La4O4(SeO3)Se (space group P-1), temperature: 300 by Boltzmann equation in the hybrid HSE06 → average κ_L at 300 K (HSE06, BTE) 1.06 W/m-K, HSE06-BTE phonon thermal conductivity at 300 K, minimised over all directions 0.64 W/m-K, ratio of κ_L along the most conductive direction to that along the least conductive at 300 K (Boltzmann transport, HSE06) 2.02, mean relative phonon linewidth at 300 K (HSE06) 6.5 %, HSE06 coherence fraction κ_C/(κ_P + κ_C) at 300 K 43 %
RaSrGe (space group Pnma, no. 62), temperature: 300 by Boltzmann equation in the hybrid HSE06 (remark: k-mesh untested) → average κ_L at 300 K (HSE06, BTE) 0.82 W/m-K, HSE06-BTE phonon thermal conductivity at 300 K, minimised over all directions 0.71 W/m-K, ratio of κ_L along the most conductive direction to that along the least conductive at 300 K (Boltzmann transport, HSE06) 1.31
CdGa2SiP4 (space group I-42m, no. 121), temperature: 300 by Boltzmann equation in the hybrid HSE06 → average κ_L at 300 K (HSE06, BTE) 25.11 W/m-K, HSE06-BTE phonon thermal conductivity at 300 K, minimised over all directions 22.21 W/m-K, ratio of κ_L along the most conductive direction to that along the least conductive at 300 K (Boltzmann transport, HSE06) 1.20, mean relative phonon linewidth at 300 K (BTE, HSE06) 0.64 %, wave-like tunneling fraction of κ_L at 300 K from the Boltzmann transport equation with HSE06 0.26 %
NbReS4 (space group Pmma), temperature: 300 by Boltzmann equation in the hybrid HSE06+D3 → average κ_L at 300 K (HSE06, BTE) 63.85 W/m-K, HSE06-BTE phonon thermal conductivity at 300 K, minimised over all directions 7.16 W/m-K, ratio of κ_L along the most conductive direction to that along the least conductive at 300 K (Boltzmann transport, HSE06) 14.82, mean relative phonon linewidth at 300 K (BTE, HSE06) 0.16 %, wave-like tunneling fraction of κ_L at 300 K from the Boltzmann transport equation with HSE06 0.09 %
alpha-AlF3 (space group R-3c), temperature: 300 by Boltzmann equation in the hybrid HSE06 → average κ_L at 300 K (HSE06, BTE) 17.98 W/m-K, HSE06-BTE phonon thermal conductivity at 300 K, minimised over all directions 16.83 W/m-K, ratio of κ_L along the most conductive direction to that along the least conductive at 300 K (Boltzmann transport, HSE06) 1.20, mean relative phonon linewidth at 300 K (BTE, HSE06) 1.44 %, wave-like tunneling fraction of κ_L at 300 K from the Boltzmann transport equation with HSE06 3.70 % [lab value: AlF3 (phase not stated): thermal conductivity = 0.31 W/(m K) (cross-plane, 0.194-0.544 um film on sapphire)]
PtSnO4 (space group Pnma, no. 62), temperature: 300 by Boltzmann equation in the hybrid HSE06 → average κ_L at 300 K (HSE06, BTE) 48.45 W/m-K, HSE06-BTE phonon thermal conductivity at 300 K, minimised over all directions 7.69 W/m-K, ratio of κ_L along the most conductive direction to that along the least conductive at 300 K (Boltzmann transport, HSE06) 13.35, mean relative phonon linewidth at 300 K (BTE, HSE06) 0.50 %, wave-like tunneling fraction of κ_L at 300 K from the Boltzmann transport equation with HSE06 1.00 %
vanadia (space group Pnma, no. 62), temperature: 300 by Boltzmann equation in the hybrid HSE06+D3 → average κ_L at 300 K (HSE06, BTE) 4.36 W/m-K, HSE06-BTE phonon thermal conductivity at 300 K, minimised over all directions 1.45 W/m-K, ratio of κ_L along the most conductive direction to that along the least conductive at 300 K (Boltzmann transport, HSE06) 5.78, mean relative phonon linewidth at 300 K (BTE, HSE06) 2.45 %, wave-like tunneling fraction of κ_L at 300 K from the Boltzmann transport equation with HSE06 8.15 % [lab value: V2O5 (Pmmn): thermal conductivity = 4.4 W/(m K) (298 K)]
Pt2VO6 (space group P2/m, no. 10), temperature: 300 by Boltzmann equation in the hybrid HSE06 (remark: without scattering by spins) → average κ_L at 300 K (HSE06, BTE) 38.82 W/m-K, HSE06 lattice thermal conductivity along the least conductive direction at 300 K 15.19 W/m-K, lattice thermal conductivity anisotropy κ_max/κ_min at 300 K (HSE06) 5.1
CaHf5TiTaCo7Sb7As (space group R3m, no. 160), temperature: 300 by Boltzmann equation in the hybrid HSE06 (remark: k-mesh untested) → average κ_L at 300 K (HSE06, BTE) 7.79 W/m-K, HSE06 lattice thermal conductivity along the least conductive direction at 300 K 2.81 W/m-K, lattice thermal conductivity anisotropy κ_max/κ_min at 300 K (HSE06) 3.7
orthorhombic zinc germanium dinitride, temperature: 300 by Boltzmann equation in the hybrid HSE06 → average κ_L at 300 K (HSE06, BTE) 64.75 W/m-K, HSE06-BTE phonon thermal conductivity at 300 K, minimised over all directions 62.75 W/m-K, ratio of κ_L along the most conductive direction to that along the least conductive at 300 K (Boltzmann transport, HSE06) 1.09, mean relative phonon linewidth at 300 K (BTE, HSE06) 0.71 %, wave-like tunneling fraction of κ_L at 300 K from the Boltzmann transport equation with HSE06 0.34 %
HgIn2SnP4 (space group I-42m), temperature: 300, grain: 50 by Boltzmann equation in the hybrid HSE06 → average κ_L at 300 K (HSE06, BTE) 8.63 W/m-K, HSE06-BTE phonon thermal conductivity at 300 K, minimised over all directions 8.51 W/m-K, ratio of κ_L along the most conductive direction to that along the least conductive at 300 K (Boltzmann transport, HSE06) 1.02, mean relative phonon linewidth at 300 K (BTE, HSE06) 0.51 %, wave-like tunneling fraction of κ_L at 300 K from the Boltzmann transport equation with HSE06 0.62 %, HSE06 mean lattice thermal conductivity κ_lat at 300 K including boundary scattering in 50 nm grains 3.1 W/m-K
Lu2MoO6 (space group P2/c, no. 13), temperature: 300 by Boltzmann equation in the hybrid HSE06 → average κ_L at 300 K (HSE06, BTE) 3.72 W/m-K, HSE06-BTE phonon thermal conductivity at 300 K, minimised over all directions 3.22 W/m-K, ratio of κ_L along the most conductive direction to that along the least conductive at 300 K (Boltzmann transport, HSE06) 1.37, mean relative phonon linewidth at 300 K (BTE, HSE06) 2.48 %, wave-like tunneling fraction of κ_L at 300 K from the Boltzmann transport equation with HSE06 14.42 %
CsBaCuO2 (space group Pnma, no. 62), temperature: 300 by Boltzmann equation in the hybrid HSE06 → average κ_L at 300 K (HSE06, BTE) 1.60 W/m-K, HSE06-BTE phonon thermal conductivity at 300 K, minimised over all directions 1.34 W/m-K, ratio of κ_L along the most conductive direction to that along the least conductive at 300 K (Boltzmann transport, HSE06) 1.29, mean relative phonon linewidth at 300 K (HSE06) 4.3 %, HSE06 coherence fraction κ_C/(κ_P + κ_C) at 300 K 15 %
BaIn4Se7 (space group Pc, no. 7), temperature: 300 by Boltzmann equation in the hybrid HSE06 → average κ_L at 300 K (HSE06, BTE) 0.36 W/m-K, HSE06-BTE phonon thermal conductivity at 300 K, minimised over all directions 0.33 W/m-K, ratio of κ_L along the most conductive direction to that along the least conductive at 300 K (Boltzmann transport, HSE06) 1.26, mean relative phonon linewidth at 300 K (BTE, HSE06) 3.32 %, wave-like tunneling fraction of κ_L at 300 K from the Boltzmann transport equation with HSE06 32.47 %
lithium gallium oxide (space group I-42d, no. 122), temperature: 300 by Boltzmann equation in the hybrid HSE06 → average κ_L at 300 K (HSE06, BTE) 22.54 W/m-K, HSE06 lattice thermal conductivity along the least conductive direction at 300 K 18.9 W/m-K, ratio of κ_L along the most conductive direction to that along the least conductive at 300 K (Boltzmann transport, HSE06) 1.58, mean relative phonon linewidth at 300 K (BTE, HSE06) 0.86 %, wave-like tunneling fraction of κ_L at 300 K from the Boltzmann transport equation with HSE06 0.98 % [lab value: LiGaO2 (Pna21): thermal conductivity = 17 W/(m K) (single crystal, 295 K, 3-omega)]
KGa5SnAsP5 (space group P3m1, no. 156), temperature: 300 by Boltzmann equation in the hybrid HSE06 → average κ_L at 300 K (HSE06, BTE) 10.95 W/m-K, HSE06 lattice thermal conductivity along the least conductive direction at 300 K 1.70 W/m-K, lattice thermal conductivity anisotropy κ_max/κ_min at 300 K (HSE06) 9.2, mean relative phonon linewidth at 300 K (HSE06) 0.7 %, wave-like tunneling fraction of κ_L at 300 K from the Boltzmann transport equation with HSE06 0.90 %
HfV(BO3)2 (space group R-3), temperature: 300, grain: 50 by Boltzmann equation in the hybrid HSE06 (remark: without scattering by spins) → average κ_L at 300 K (HSE06, BTE) 11.58 W/m-K, HSE06-BTE phonon thermal conductivity at 300 K, minimised over all directions 9.76 W/m-K, ratio of κ_L along the most conductive direction to that along the least conductive at 300 K (Boltzmann transport, HSE06) 1.28, HSE06 mean lattice thermal conductivity κ_lat at 300 K including boundary scattering in 50 nm grains 5.2 W/m-K
tetragonal lead titanium oxide, temperature: 300 by Boltzmann equation in the hybrid HSE06 → average κ_L at 300 K (HSE06, BTE) 5.20 W/m-K, HSE06-BTE phonon thermal conductivity at 300 K, minimised over all directions 3.35 W/m-K, ratio of κ_L along the most conductive direction to that along the least conductive at 300 K (Boltzmann transport, HSE06) 1.82, mean relative phonon linewidth at 300 K (BTE, HSE06) 3.74 %, wave-like tunneling fraction of κ_L at 300 K from the Boltzmann transport equation with HSE06 6.99 % [lab value: thermal conductivity = 2 W/(m K) (single crystal)]
ZnBe2O3 (space group I-4m2, no. 119), temperature: 300 by Boltzmann equation in the hybrid HSE06 → average κ_L at 300 K (HSE06, BTE) 47.32 W/m-K, HSE06-BTE phonon thermal conductivity at 300 K, minimised over all directions 26.92 W/m-K, ratio of κ_L along the most conductive direction to that along the least conductive at 300 K (Boltzmann transport, HSE06) 2.14, mean relative phonon linewidth at 300 K (BTE, HSE06) 0.61 %, wave-like tunneling fraction of κ_L at 300 K from the Boltzmann transport equation with HSE06 0.42 %
scandium sesquisulfide (space group C2/m, no. 12), temperature: 300 by Boltzmann equation in the hybrid HSE06 → average κ_L at 300 K (HSE06, BTE) 5.04 W/m-K, HSE06-BTE phonon thermal conductivity at 300 K, minimised over all directions 2.50 W/m-K, ratio of κ_L along the most conductive direction to that along the least conductive at 300 K (Boltzmann transport, HSE06) 3.15, mean relative phonon linewidth at 300 K (BTE, HSE06) 1.41 %, wave-like tunneling fraction of κ_L at 300 K from the Boltzmann transport equation with HSE06 8.51 %
ZnHf2Zr3Ta2O16 (space group P1), temperature: 300 by Boltzmann equation in the hybrid HSE06 → average κ_L at 300 K (HSE06, BTE) 3.73 W/m-K, HSE06-BTE phonon thermal conductivity at 300 K, minimised over all directions 3.05 W/m-K, ratio of κ_L along the most conductive direction to that along the least conductive at 300 K (Boltzmann transport, HSE06) 1.44, mean relative phonon linewidth at 300 K (BTE, HSE06) 2.50 %, wave-like tunneling fraction of κ_L at 300 K from the Boltzmann transport equation with HSE06 19.52 %
hafnon (hafnium orthosilicate), temperature: 300 by Boltzmann equation in the hybrid HSE06 → average κ_L at 300 K (HSE06, BTE) 19.96 W/m-K, HSE06 lattice thermal conductivity along the least conductive direction at 300 K 18.9 W/m-K, ratio of κ_L along the most conductive direction to that along the least conductive at 300 K (Boltzmann transport, HSE06) 1.17, mean relative phonon linewidth at 300 K (BTE, HSE06) 1.01 % [lab value: thermal conductivity = 11 W/(m K) (polycrystal, 295 K)]
YbYHf2Si8C3N11 (space group P1, no. 1), temperature: 300 by Boltzmann equation in the hybrid HSE06 → average κ_L at 300 K (HSE06, BTE) 2.72 W/m-K, HSE06-BTE phonon thermal conductivity at 300 K, minimised over all directions 2.48 W/m-K, ratio of κ_L along the most conductive direction to that along the least conductive at 300 K (Boltzmann transport, HSE06) 1.18, mean relative phonon linewidth at 300 K (BTE, HSE06) 1.91 %, wave-like tunneling fraction of κ_L at 300 K from the Boltzmann transport equation with HSE06 16.12 %
HfSi2O3N2 (space group Pbam), temperature: 300, grain: 20 by Boltzmann equation in the hybrid HSE06 → average κ_L at 300 K (HSE06, BTE) 29.03 W/m-K, HSE06-BTE phonon thermal conductivity at 300 K, minimised over all directions 16.82 W/m-K, ratio of κ_L along the most conductive direction to that along the least conductive at 300 K (Boltzmann transport, HSE06) 3.03, mean relative phonon linewidth at 300 K (BTE, HSE06) 0.84 %, wave-like tunneling fraction of κ_L at 300 K from the Boltzmann transport equation with HSE06 0.82 %, HSE06 mean lattice thermal conductivity κ_lat at 300 K including boundary scattering in 20 nm grains 7.6 W/m-K
calcite-type AlBO3 (space group R-3c), temperature: 300 by Boltzmann equation in the hybrid HSE06 → average κ_L at 300 K (HSE06, BTE) 42.18 W/m-K, HSE06 lattice thermal conductivity along the least conductive direction at 300 K 40.6 W/m-K, ratio of κ_L along the most conductive direction to that along the least conductive at 300 K (Boltzmann transport, HSE06) 1.06, mean relative phonon linewidth at 300 K (BTE, HSE06) 0.56 %, wave-like tunneling fraction of κ_L at 300 K from the Boltzmann transport equation with HSE06 1.09 %
zinc-blende gallium(III) antimonide, temperature: 300 by Boltzmann equation in the hybrid HSE06 → average κ_L at 300 K (HSE06, BTE) 39.16 W/m-K, HSE06-BTE phonon thermal conductivity at 300 K, minimised over all directions 39.16 W/m-K, ratio of κ_L along the most conductive direction to that along the least conductive at 300 K (Boltzmann transport, HSE06) 1.00, mean relative phonon linewidth at 300 K (BTE, HSE06) 0.46 %, wave-like tunneling fraction of κ_L at 300 K from the Boltzmann transport equation with HSE06 0.40 % [lab value: thermal conductivity = 0.33 W/(cm K) (zincblende)]
BeCo2O4 (space group Fd-3m, no. 227), temperature: 300 by Boltzmann equation in the hybrid HSE06 → average κ_L at 300 K (HSE06, BTE) 75.96 W/m-K, HSE06-BTE phonon thermal conductivity at 300 K, minimised over all directions 75.96 W/m-K, ratio of κ_L along the most conductive direction to that along the least conductive at 300 K (Boltzmann transport, HSE06) 1.00, mean relative phonon linewidth at 300 K (BTE, HSE06) 0.20 %, wave-like tunneling fraction of κ_L at 300 K from the Boltzmann transport equation with HSE06 1.00 %
Ba3Lu2Y2O9 (space group R3, no. 146), temperature: 300 by Boltzmann equation in the hybrid HSE06 → average κ_L at 300 K (HSE06, BTE) 1.60 W/m-K, HSE06-BTE phonon thermal conductivity at 300 K, minimised over all directions 1.54 W/m-K, ratio of κ_L along the most conductive direction to that along the least conductive at 300 K (Boltzmann transport, HSE06) 1.12, mean relative phonon linewidth at 300 K (HSE06) 5.7 %, HSE06 coherence fraction κ_C/(κ_P + κ_C) at 300 K 29 %
ThMgAsN (space group R-3m), temperature: 300 by Boltzmann equation in the hybrid HSE06 → average κ_L at 300 K (HSE06, BTE) 7.25 W/m-K, HSE06 lattice thermal conductivity along the least conductive direction at 300 K 4.98 W/m-K, lattice thermal conductivity anisotropy κ_max/κ_min at 300 K (HSE06) 1.7, mean relative phonon linewidth at 300 K (HSE06) 1.3 %, wave-like tunneling fraction of κ_L at 300 K from the Boltzmann transport equation with HSE06 1.49 %
Be4PoTe3 (space group P-43m), temperature: 300 by Boltzmann equation in the hybrid HSE06 → average κ_L at 300 K (HSE06, BTE) 44.49 W/m-K, HSE06-BTE phonon thermal conductivity at 300 K, minimised over all directions 44.49 W/m-K, ratio of κ_L along the most conductive direction to that along the least conductive at 300 K (Boltzmann transport, HSE06) 1.00, mean relative phonon linewidth at 300 K (BTE, HSE06) 0.26 %, wave-like tunneling fraction of κ_L at 300 K from the Boltzmann transport equation with HSE06 0.45 %
MgB2N2 (space group R-3m, no. 166), temperature: 300, grain: 20 by Boltzmann equation in the hybrid HSE06 → average κ_L at 300 K (HSE06, BTE) 75.81 W/m-K, HSE06-BTE phonon thermal conductivity at 300 K, minimised over all directions 57.65 W/m-K, ratio of κ_L along the most conductive direction to that along the least conductive at 300 K (Boltzmann transport, HSE06) 1.47, mean relative phonon linewidth at 300 K (BTE, HSE06) 0.43 %, wave-like tunneling fraction of κ_L at 300 K from the Boltzmann transport equation with HSE06 0.30 %, HSE06 mean lattice thermal conductivity κ_lat at 300 K including boundary scattering in 20 nm grains 24.1 W/m-K
ZnGa2GeN4 (space group Cmc21, no. 36), temperature: 300 by Boltzmann equation in the hybrid HSE06 → average κ_L at 300 K (HSE06, BTE) 94.66 W/m-K, HSE06 lattice thermal conductivity along the least conductive direction at 300 K 87.0 W/m-K, ratio of κ_L along the most conductive direction to that along the least conductive at 300 K (Boltzmann transport, HSE06) 1.20, mean relative phonon linewidth at 300 K (BTE, HSE06) 0.35 %, wave-like tunneling fraction of κ_L at 300 K from the Boltzmann transport equation with HSE06 0.39 %